Simulation summary

When A15 SnNb3 [#223] is calculated with LDA (remark: doubtful), the DOS near EF (about ±0.4 eV) is 1.082 states/eV per atom.
When a neutral copper-on-aluminum antisite defect in GaAlCu2Se4 [#82] (40 atoms per supercell, pure elements as reference) is calculated with r²SCAN, the formation energy is 2.2 eV.
When a neutral interstitial hydrogen atom in TiS2 [#164] (supercell size: 27 atoms) is calculated with PBE+D3(BJ), the maximum atomic displacement in the host lattice is 0.114 Å.
When a neutral vacant germanium site in Si4C3Ge [#25] (32 atoms per supercell, pure elements as reference) is calculated with LDA (remark: doubtful: it includes the strain energy of another functional's geometry), the formation energy is 0.3 eV.
When a two-dimensional crystal of PtS2 [#164] (2L) is calculated with GGA-PBE, the CBM depth below vacuum is 4.7 eV.
We ran Stillinger-Weber (force field) on the (10-10) surface of wurtzite CdS [P63mc] (10.9 Å film) and found that its surface energy per unit area is 0.8 J/m^2.
When In6P4SbAs [#8] is calculated with GFN1-xTB (tight binding), the bulk modulus B0 is 62 GPa.
We ran AM05 on a neutral vacant oxygen site (site 2 of 2) in ReNa5O6 [#12] (36 atoms per supercell, pure elements as reference) (remark: doubtful: it includes the strain energy of another functional's geometry) and found that its formation energy is 4.8 eV.
We ran MACE-MPA-0 (machine-learned potential) on a (001)-oriented γ-CuTi surface [#129] (17.5 Å thick film) and found that its surface energy per unit area is 2.2 J/m^2.
When a (001)-oriented NbYO4 surface [#13] (13.1 Å thick film) is calculated with PW91, the ionization potential (IP) is 7.2 eV.
We ran GGA-PBE on Mg2SSe [#156] and found that its ΔHf is -1.3 eV/atom.
We ran GGA-PBEsol on GaAu2Li4As [#8] and found that its DOS near EF (about ±0.4 eV) is 0.234 states/eV per atom.
When Cd2SiGeAs4 [#82] is calculated with WC, the ΔHf is -0.1 eV/atom.
We ran GGA-PBEsol on a neutral aluminum-on-tin antisite defect in SnAlN2H [#187] (supercell size: 30 atoms) (remark: doubtful) and found that its net μ_spin per cell is 0.377 Bohr magnetons and its largest atomic spin magnetic moment is 0.044 Bohr magnetons.
When a (100)-oriented BiCdS2Br surface [#12] (6.6 Å thick film) is calculated with r²SCAN, the surface energy per unit area is 0.5 J/m^2.
When a (10-11)-oriented CaAl2Si2-type Cd2BaAs2 surface (10.4 Å thick film) is calculated with HSE06@PBE, the calculated lowest direct bandgap is 0.888 eV. Experimentally, bulk Cd2BaAs2 (CaAl2Si2-type trigonal, P-3m1) has a band gap of 0.4 eV (ceramic, four-probe electrical resistivity versus temperature).
When the (11-20) surface of CdHgSSe [P3m1] (6.5 Å film) is calculated with GGA-PBE, the avg. NN distance rNN is 2.539 Å, the distance between the top and bottom atomic planes of the slab is 4.707 Å and the minimum interatomic distance is 2.474 Å.
We ran r²SCAN on InAlSc3N5 [#44] and found that its calculated band gap Eg is 1.5 eV.
When a (10-10)-oriented Ca2NH surface [#164] (15.0 Å thick film) is calculated with r2SCAN+D3(BJ), the ionization potential (IP) is 2.0 eV.
When aluminum-site indium in AlCo [#123] (biaxial ε∥ = -2% on (001), doping level 1/16) is calculated with GGA-PBE, the cell parameter a is 2.794 Å, the unit-cell parameter c is 2.967 Å, the average nearest-neighbor distance at the 8-coordinate dopant site is 2.534 Å and the relative change in volume per atom is 1.998 %.
We ran GGA-PBE on a (11-20)-oriented CuPt-type AlInP2 surface (4.0 Å thick film) and found that its surface energy per unit area is 0.5 J/m^2.
When gallium-site germanium in Al2GaInN4 [#6] (1/4 substitution) is calculated with revPBE+D3(BJ), the calculated widest band gap in the vicinity of the Fermi level is 1.600 eV and the calculated ε(lowest unoccupied) − ε(highest occupied) is 0.000 eV.
When a two-dimensional crystal of Sc4Sb4Se8Te3S is calculated with PET-MAD-S 1.6+D3(BJ) (machine-learned potential) (remark: doubtful: the cell and its end members may not have kept one structure), the alloy formation energy referenced to the corresponding ScSbSe2Te and ScSbSe2S sheets is -4.122 meV atom⁻¹.
We ran GGA-PBE on Nb3Co8 [C2/m] and found that its cell parameter a is 8.291 Å, its lattice parameter b is 3.636 Å, its unit-cell parameter c is 9.419 Å, its ρ_calc is 9.090 g/cm3, its avg. NN distance rNN is 2.535 Å and its conventional-cell β is 105.1 degrees.